Simulation summary

We ran MACE-MPA-0 (machine-learned potential) on monoclinic MnFe3Ni2 [#12] and found that its atomic volume is 11 Å^3/atom.

When hexagonal ZrIrP [#189] is calculated with PET-MAD-S 1.6 (machine-learned potential), the atomic volume is 15 Å^3/atom.

We ran MACE-MPA-0 (machine-learned potential) on hexagonal La2Ni2GeSi [#187] and found that its atomic volume is 21 Å^3/atom.

We ran MACE-MPA-0 (machine-learned potential) on NaCl-type GaAs and found that its atomic volume is 19 Å^3/atom. When GaAs (F-43m) is measured, the volume is 22.59 Å³/atom (diffraction).

We ran r2SCAN on tetragonal Zr4NiCu [#97] and found that its atomic volume is 19 Å^3/atom.

When monoclinic TiMoW4PtAl [#6] is calculated with r2SCAN-L, the atomic volume is 16 Å^3/atom.

When monoclinic Rb2MgZn2Se4 [#12] is calculated with r2SCAN, the atomic volume is 27 Å^3/atom.

When Sr2VN3 [C2/c] is calculated with PBEsol, the atomic volume is 16 Å^3/atom.

We ran r2SCAN on monoclinic BaSrSnGe [#5] and found that its atomic volume is 34 Å^3/atom.

We ran r2SCAN on Co2SiGe [Cm] and found that its atomic volume is 12 Å^3/atom.

We ran PBEsol on monoclinic Sr3Au2Ge2 [#12] and found that its atomic volume is 27 Å^3/atom.

We ran PBEsol on Zr3Mn2Au [P4/mmm] and found that its atomic volume is 17 Å^3/atom.

When CuAu5Sn4 [I4] is calculated with PBEsol, the atomic volume is 20 Å^3/atom.

We ran Stillinger-Weber (force field) on tetragonal Cd2Hg2ZnTe5 [#119] and found that its atomic volume is 33 Å^3/atom.

When tetragonal HgZnSe2 [#122] is calculated with PBEsol, the atomic volume is 25 Å^3/atom.

We ran MACE-MPA-0 (machine-learned potential) on cubic Ba2DySbS6 [#225] and found that its atomic volume is 27 Å^3/atom.

We ran PBEsol on MnP-type WP and found that its atomic volume is 14 Å^3/atom. In experiments on WP (Pnma), the volume is 14.39 Å³/atom (diffraction).

When tetragonal Cu2HgSiS4 [#121] is calculated with MACE-MPA-0 (machine-learned potential), the atomic volume is 20 Å^3/atom.

We ran rev-vdW-DF2 on trigonal Li2HfBr6 [#162] and found that its atomic volume is 27 Å^3/atom.

When trigonal Ga3PSb2 [#156] is calculated with PBEsol, the atomic volume is 26 Å^3/atom.

We ran MACE-MPA-0 (machine-learned potential) on SrNi4In2 [I4/mcm] and found that its atomic volume is 18 Å^3/atom.

We ran MACE-MPA-0 (machine-learned potential) on tetragonal HfTi4N5 [#139] and found that its atomic volume is 10 Å^3/atom.

When monoclinic RbGeH3 [#11] is calculated with HSE06, the atomic volume is 19 Å^3/atom.

We ran r2SCAN on tetragonal Na2CdSnS4 [#82] and found that its atomic volume is 27 Å^3/atom.

We ran PBEsol on rhombohedral Pd4Co3CuO8 [#166] and found that its atomic volume is 10 Å^3/atom.

We ran r2SCAN on monoclinic InSbNb2O8 [#5] and found that its atomic volume is 12 Å^3/atom.

When AlIn2N2Sb [Cm] is calculated with BEEF-vdW, the atomic volume is 20 Å^3/atom.

When TiZr4In [P2/m] is calculated with r2SCAN, the atomic volume is 22 Å^3/atom.

When monoclinic Hf2CoSn [#11] is calculated with r2SCAN+rVV10, the atomic volume is 19 Å^3/atom.

We ran PET-OMat-S (machine-learned potential) on InAl3As4 [P1] and found that its atomic volume is 25 Å^3/atom.

When LaPd2Sb2 [P4/nmm] is calculated with r2SCAN, the atomic volume is 23 Å^3/atom.

When Ag4Al3GaTe8 [Cm] is calculated with PBEsol, the atomic volume is 30 Å^3/atom.